AgIn<sub>2</sub>AsS<sub>2</sub> (I-4m2), at 4 GPa | DFT (r2SCAN) | mean atomic volume: 24.4 Å^3/atom
BaSrCdAs<sub>2</sub> (Cmc2<sub>1</sub>) | PET-OMAD-S (machine-learned potential) | bulk modulus: 39 GPa
CuY<sub>3</sub>N (Pm-3m) | DFT-PBEsol (remark: without LO-TO splitting) | maximum zone-center phonon frequency (no LO-TO splitting): 400 cm⁻¹
Ag<sub>2</sub>SrSnCl<sub>6</sub> (R3) | DFT (r2SCAN) | mean atomic volume: 27.7 Å^3/atom
NbRuN<sub>2</sub> (Pmc2<sub>1</sub>) | MS1 (remark: doubtful: it includes the strain energy of another functional's geometry) | ΔE<sub>f</sub>: -0.23 eV atom⁻¹
CoSi<sub>2</sub> (P4/mmm) | hybrid DFT (HSE06) | lowest q = 0 optical phonon frequency ν<sub>opt</sub> (minus sign if imaginary): 212.2 cm⁻¹
YIr<sub>2</sub>Ga<sub>2</sub> (I4/mmm) | OFR2 | calculated band-gap energy: 0.00 eV
SrCa<sub>2</sub>Ga (P4mm) | DFT (LDA) | mean atomic volume: 32.5 Å^3/atom
ordered Mg<sub>0.25</sub>Cd<sub>0.75</sub>Se (P-43m) | hybrid DFT (HSE06) | calculated band-gap energy: 1.98 eV
CoAs2 (P21/c), +0.5% uniaxial strain along [010] | DFT (r2SCAN) | mean atomic volume: 15.4 Å^3/atom; vs lab value: unstrained CoAs2 (P21/c): volume = 15.42 Å³/atom (diffraction)
Mg3AuAl3Si2 (P-62m) | PET-OMat-S (machine-learned potential) | ΔE<sub>f</sub>: -0.24 eV atom⁻¹
Ir<sub>2</sub>RhAl<sub>3</sub> (Cmmm), +2% biaxial strain in the (001) plane | DFT (r2SCAN) | a-axis length: 4.310 Å | lattice constant b: 12.93 Å | unit-cell edge length c: 2.942 Å | density: 11.51 g/cc | mean nearest-neighbour (NN) spacing: 2.605 Å | shortest bond length from Ir to its first coordination sphere: 2.608 Å